BaSb [No. 189] by GGA-PBEsol → formation energy per atom -1.0 eV/atom
Cd3SSeTe [No. 8] by GGA-PBEsol → vt (polycrystal) 1.675 km s⁻¹, elastic-constant Debye temperature TD 183.2 K
Cu2SbSn [No. 187] by HSE06 hybrid DFT → density of states within about 0.4 eV of the Fermi energy 0.321 states/eV per atom, highest Γ-point phonon frequency of the simulation cell 214.1 cm^-1
CSe2TaV [No. 156], ε_biax = +1.5% in the (11-20) plane by r2SCAN+D3(BJ) (remark: without LO-TO splitting) → highest optical phonon frequency at Γ 586 cm^-1
Ag2CdO4 [No. 88] by HSE06 hybrid DFT → calculated energy gap 2.2 eV
MnO3Sr2 [No. 71] by DFT-LDA → net magnetization 0.6 μ_B/atom
CTiW [No. 164] by r2SCAN meta-GGA → crystallographic density Dx 10.72 g cm⁻³, average nearest-neighbor distance ⟨dNN⟩ 2.116 Å, unit-cell edge length a 3.021 Å, c 9.553 Å, average Ti-site bond length (3 nearest neighbors) 2.113 Å
Ga2MgO6Zn2 [No. 160] by PBEsol+U → conduction-band effective mass 0.24 m_e
tin diselenide (SnSe2) [No. 122], uniaxial strain ε = -4.5% along [110] by HSE06 hybrid DFT (remark: without LO-TO splitting) → highest optical phonon frequency at Γ 247 cm^-1
CNNb2W2 [No. 119] by TPSS (remark: doubtful: it includes the strain energy of another functional's geometry) → formation energy per atom -0.4 eV/atom
V2Mn3Al [P4/mmm] by r2SCAN+rVV10 (remark: doubtful) → density of states within about 0.2 eV of the Fermi energy 0.452 states/eV per atom, electron spin polarization in an energy window around EF 25.74 %, largest on-site spin moment 3.150 Bohr magnetons
PZn2 [No. 225] by GGA-PBEsol (remark: without LO-TO splitting) → highest optical phonon frequency at Γ 180 cm^-1
AsLiOSr2 [No. 123] by HSE06 hybrid DFT → calculated energy gap 0.5 eV
ordered In1.5Al0.5O3 [No. 187], uniaxial strain ε = +1.6% along [11-20] by r2SCAN meta-GGA → strain-induced change in total energy 1.387 meV per atom, uniaxial stress (+ tensile, − compressive) 2.386 GPa
MnP-type NiSi [Pnma], -1% biaxial strain in the (100) plane by PET-OMAD-S (machine-learned potential) (remark: without LO-TO splitting) → highest optical phonon frequency at Γ 416 cm^-1; vs measured: NiSi (Pnma): highest zone-centre phonon 398 cm⁻¹ (film, Raman scattering at room temperature)
chalcopyrite-type CuN2P by r2SCAN meta-GGA → low-frequency dielectric constant 10